DFT results

crystal	symmetry	case	functional	remark	result	experiment
Ga2SiO5	Pnnm	+0.5% biaxial strain in the (010) plane	PBE	doubtful	harmonic mean of the directional hole effective masses 4.246 m_e	-
LaPd5	P6/mmm, No. 191	-	MACE-MPA-0 (machine-learned potential)	-	G_H 45.66 GPa; Hill-averaged Young's modulus 121.0 GPa; elastic stiffness c11 173.1 GPa; elastic stiffness c12 92.97 GPa; elastic stiffness c13 74.12 GPa; elastic stiffness c33 207.7 GPa	-
NiPdAl2	P21/m	-	PBE	-	mass density 6.671 g/cm³; mean distance to the closest neighbouring atom 2.467 Å; lattice parameter along the a axis 5.187 Å; cell parameter along the b axis 3.992 Å; lattice parameter c 5.525 Å; interaxial angle β in the conventional cell 107.6 °	-
Ir5Rh	Pmm2, No. 25	-	MACE-MPA-0 (machine-learned potential)	-	cell volume per atom 14.4 Å³ per atom	-
Br2OPb2	Cmmm, No. 65	-	PBE	-	enthalpy of formation -0.92 eV per atom	Br2OPb2 (phase not stated): formation enthalpy -511.7 kJ/mol (298 K)
Mn2Ti Laves phase	-	-	LDA	-	cell volume per atom 11.8 Å³ per atom	volume 13.27 Å³/atom (diffraction)
L12 Au3Cu	-	-	EAM (force field)	-	cell volume per atom 15.7 Å³ per atom	volume 17.07 Å³/atom (diffraction)
In5N6Sc	P31m, No. 157	-	r²SCAN+D3(BJ)-ATM	-	electron effective mass m* 0.15 m_e	-
Hf3S5Se3Zr	Pm, No. 6	+4.5% uniaxial strain along [100], other dimensions held	GLLB-SC	-	harmonic mean of the directional hole effective masses 0.364 m_e	-
F4LiNi	Cmmm, No. 65	-	PBE	-	mass density 3.644 g/cm³; mean distance to the closest neighbouring atom 1.888 Å; lattice parameter along the a axis 6.217 Å; lattice parameter c 3.010 Å; mean Li-site bond distance (CN = 6) 2.058 Å	-
S2W	-	2D slab, +1.6% biaxial strain in its plane	r2SCAN	-	E_vac − E_VBM 5.77 eV	-
C3GaInN6	R3c, No. 161	-	HSE06@PBE	-	calculated bandgap 3.18 eV	-
GaN3ScY	P3m1, No. 156	-	HSE06	-	calculated minimum direct energy gap 2.888 eV	-
ReS4W	P-6m2, No. 187	-	rev-vdW-DF2	-	electronic density of states near the Fermi level (within about 0.2 eV) 0.547 states/eV per atom; spin polarization near the Fermi level 15.15 %; maximum atom-resolved spin moment 0.396 μB	-
Co	Fm-3m, No. 225	spins ferromagnetic	PBE	-	magnetization M 1.61 μ_B/atom	Co (fcc, Fm-3m): saturation moment per atom 1.74 μB (saturation magnetization)
Fe2Co2Mn	I4mm	-	LDA	-	enthalpy of formation -0.05 eV per atom	-
Fe3Mn6GeSi2	P-3m1	-0.75% biaxial strain in the (0001) plane	WC	-	electronic density of states near the Fermi level (within about 0.4 eV) 0.923 states/eV per atom; spin polarization near the Fermi level 18.89 %; maximum atom-resolved spin moment 2.081 μB	-
CoRh3	Cmmm, No. 65	on the lattice of CoCu3	PBEsol	-	magnetization M 0.45 μ_B/atom	-
SiGe	P3m1	-	r2SCAN	-	calculated bandgap 0.52 eV	Si0.5Ge0.5 (alloy, amorphous): optical gap 1.43 eV (film, hydrogenated a-Si,Ge:H, about 50 at.% Ge, magnetron sputtered, Tauc plot)
Al4AsP2Sb	Pmm2, No. 25	+3% uniaxial strain along [001], other dimensions held	PBE0@PBE	-	calculated bandgap 1.69 eV	-
N2SiZn	P3m1, No. 156	-	PBEsol	-	harmonic mean of the directional hole effective masses 0.643 m_e	-
Ag2In3	C2/m, No. 12	at 1 GPa	r2SCAN	-	cell volume per atom 21.5 Å³ per atom	-
NiPtSi2	P2_1/m, No. 11	Pm order with 50% unlike pairs	PBE	-	cell volume per atom 13.8 Å³ per atom	-
BIn2Sb3	I-4m2, No. 119	-	PET-OMat-S (machine-learned potential)	without LO-TO splitting	highest Γ-point phonon frequency 439 cm-1	-
wurtzite CuI	P6_3mc, No. 186	-	vdW-DF-cx	doubtful: it includes the strain energy of another functional's geometry	energy difference ΔE with respect to the zincblende phase 2.67 meV atom⁻¹	-
MoN3V2	Immm, No. 71	on the lattice of Ti2MoN3	r2SCAN	doubtful	electronic density of states near the Fermi level (within about 0.2 eV) 0.697 states/eV per atom; spin polarization near the Fermi level 44.61 %; maximum atom-resolved spin moment 1.269 μB	-
Mo2SeS3	-	sheet, +0.8% biaxial strain in its plane	Stillinger-Weber (force field)	-	energy difference ΔE with respect to the unstrained lattice 1.438 meV atom⁻¹; mean in-plane stress (σ_xx + σ_yy)/2 (negative in compression) 0.988 N/m	-
BC2GaNa2	P-6m2, No. 187	-	SevenNet-0 (machine-learned potential)	-	B_0 83 GPa	-
As2InPSc2	P-6m2, No. 187	-	SevenNet-l3i5 (machine-learned potential)	without LO-TO splitting	highest Γ-point phonon frequency 370 cm-1	-
Ni10Si3Zn3	Amm2, No. 38	+1.5% biaxial strain in the (010) plane, other dimensions held	PBEsol	-	mean distance to the closest neighbouring atom 2.365 Å; shortest bond length from Ni to its first coordination sphere 2.295 Å; longest Ni–neighbour distance in the first coordination sphere 2.750 Å	-
AlLa3O6	R-3, No. 148	-	PBE	-	mass density 5.764 g/cm³; mean distance to the closest neighbouring atom 2.121 Å; lattice parameter along the a axis 9.866 Å; lattice parameter c 11.07 Å; mean Al-site bond distance (CN = 6) 2.014 Å	-
SeTe3W2	P-6m2, No. 187	P3m1 order with 0% unlike pairs	LDA	doubtful: it includes the strain energy of another functional's geometry	relative energy taking the P3m1 atomic ordering with 7% unlike-species pairs as zero 2.396 meV atom⁻¹	-